Al3VC2P2 (P-3m1)
functional: r2SCAN
cell volume per atom: 11.9 A^3/atom

AuSnSb (P3m1, trigonal)
functional: PBEsol
remark: doubtful
ΔE relative to P-43m: -43.47 meV per atom

Y2TaNbO8 (P2, monoclinic)
functional: HSE06+BSE
binding energy of the first direct exciton: 1.133 eV
first bright exciton energy EX: 4.867 eV
reflectance at 589 nm: 14.23 %
real part of the complex refractive index at 589 nm: 2.212

ZrVMoGa4 (I-4m2, tetragonal)
functional: LDA+SOC
near-Fermi-level density of states (DOS, window half-width ≈ 0.2 eV): 0.546 states/eV per atom

CBrN (P4/nmm, tetragonal), under an applied pressure of 1 GPa
functional: HSE06+BSE
binding energy of the first direct exciton: 2.389 eV
first bright exciton energy EX: 4.442 eV
n(589 nm) with excitonic effects: 1.820

Ni3Ag6Sn2Bi (P3m1, trigonal)
functional: HSE06
cell volume per atom: 17.5 A^3/atom

Hf2VS4Te2 (Cm, monoclinic)
functional: LDA
net magnetization: 0.13 μB per atom

Cs2Na3Br5 (C2/m, monoclinic), keeping the Rb2Na3Br5 lattice
functional: mTASK
me*: 0.66 mₑ

K3Ag2AuAs2 (P21/m, monoclinic)
functional: HSE06
formation energy from the elements: -0.46 eV per atom

In3P2As (I-4m2, tetragonal)
functional: GFN1-xTB (tight binding)
energy relative to the P-4m2 ordering with 44% unlike pairs: 0.847 meV per atom

Mn6CN2 (P-31m, trigonal), under an applied pressure of 10 GPa
functional: r2SCAN
net magnetization: 1.59 μB per atom

HfRuGe (Ima2, orthorhombic)
functional: HSEsol
remark: doubtful: it includes the strain energy of another functional's geometry
ΔE relative to P-62m: -21.78 meV per atom

MgAgZn2Se4 (C2, monoclinic)
functional: optPBE-vdW
remark: doubtful: it includes the strain energy of another functional's geometry
configurational energy (I-42m ordering taken as zero): -1.530 meV per atom

MnB4 (Immm, orthorhombic), +1.2% (100) biaxial strain
functional: r2SCAN
near-Fermi-level density of states (DOS, window half-width ≈ 0.2 eV): 0.101 states/eV per atom
spin polarisation in the vicinity of the Fermi level: -18.67 %
largest local magnetic moment (spin contribution): 0.726 μB
elastic strain energy: 4.953 meV per atom
average in-plane stress (tensile positive): 9.130 GPa

Ag2SnBiTe4 (P2/m, monoclinic)
functional: r2SCAN
cell length a: 7.442 Å
lattice constant b: 4.340 Å
c: 7.546 Å
D_calc: 7.628 g/cc
average nearest-neighbor distance: 3.024 Å

AgIn8 (I4/mmm, tetragonal), under an applied pressure of 2 GPa
functional: r2SCAN
near-Fermi-level density of states (DOS, window half-width ≈ 0.2 eV): 0.401 states/eV per atom

scheelite-type CaMoO4 (I41/a, tetragonal), +1% (001) biaxial strain
functional: HSE06@PBE
calculated smallest direct gap: 5.222 eV
observed: unstrained CaMoO4 (I41/a): band gap = 3.87 eV (powder, optical band gap)

In8Pb3 (C2/m)
functional: PET-OMAD-S (machine-learned potential)
remark: doubtful: it relaxed to a cell whose proportions differ from the given one's by over 8%; without LO-TO splitting
highest phonon wavenumber at q = 0 (without LO–TO splitting): 93 1/cm

ZrMoSn2S8 (C2/m, monoclinic), [100] axis strained uniaxially by -2.4%
functional: PBEsol
cell volume per atom: 22.1 A^3/atom

rhombohedral BiFeO3 (R3c, rhombohedral), +3.6% [1-100]/[11-20] shear strain
functional: HSE06
calculated smallest direct gap: 3.556 eV
largest local magnetic moment (spin contribution): 4.062 μB
elastic strain energy: 2.829 meV per atom
shear stress component: 1.982 GPa
observed: BiFeO3 (R3c): ordered moment = 3.9 μB (for Fe, give or take 0.2, including the spin that spreads onto neighbouring oxygen, at 5 K, by inelastic neutron scattering, on a single crystal)

Nb2AuC (P63/mmc, hexagonal), +1% (11-20) biaxial strain
functional: r2SCAN
near-Fermi-level density of states (DOS, window half-width ≈ 0.2 eV): 0.516 states/eV per atom
elastic strain energy: 2.971 meV per atom
average in-plane stress (tensile positive): 3.327 GPa

EuSrTi2O6 (I-42m), at 6 GPa
functional: PBEsol
near-Fermi-level density of states (DOS, window half-width ≈ 0.2 eV): 1.023 states/eV per atom
spin polarisation in the vicinity of the Fermi level: 86.53 %
largest local magnetic moment (spin contribution): 6.422 μB

Sn3Ge2Si3 (P3m1, trigonal), under an applied pressure of 3 GPa
functional: MGGAC
near-Fermi-level density of states (DOS, window half-width ≈ 0.2 eV): 0.129 states/eV per atom

HfSnS4 (C2/m), +1.5% biaxial strain in the (100) plane
functional: r2SCAN+D3(BJ)
cell volume per atom: 23.3 A^3/atom

ScGeBiTe4, two-dimensional structure, +0.75% in-plane biaxial strain
functional: GW (G0W0@PBEsol)
calculated smallest direct gap: 1.364 eV

CH6N4O4 (P21/c, monoclinic), under an applied pressure of 8 GPa
functional: PBEsol+D3
me*: 2.73 mₑ

Rb2CuNiCl6 (P-3m1, trigonal), +2% (0001) biaxial strain
functional: MGGAC
spin polarisation in the vicinity of the Fermi level: -100 %
largest local magnetic moment (spin contribution): 1.651 μB

Y2CN2O2 (P63/mmc, hexagonal)
functional: BEEF-vdW
formation energy from the elements: -2.26 eV per atom

Ta4SeS11 (Pm, monoclinic), -1% (010) biaxial strain
functional: r2SCAN+D3(BJ)
cell length a: 9.374 Å
lattice constant b: 3.403 Å
c: 9.724 Å
D_calc: 6.467 g/cc
average nearest-neighbor distance: 2.461 Å
shortest Se–X distance (X in the first shell): 2.431 Å

MoH3F3 (R3m, rhombohedral), under an applied pressure of 4 GPa
functional: HSE06+D3
cell length a: 6.378 Å
c: 4.747 Å
D_calc: 4.646 g/cc
average nearest-neighbor distance: 1.763 Å
shortest F–X distance (X in the first shell): 2.067 Å
distance from F to its farthest first-shell neighbor: 2.209 Å

MgCaSTe (Amm2)
functional: HSE06
calculated bandgap: 2.03 eV

ThCu2Sb2 (P-3m1, trigonal)
functional: MACE-MPA-0 (machine-learned potential)
single-crystal elastic constant C11: 139.2 GPa
single-crystal elastic constant C12: 60.72 GPa
single-crystal elastic constant C13: 48.44 GPa
single-crystal elastic constant C33: 111.8 GPa
single-crystal elastic constant C44: -15.73 GPa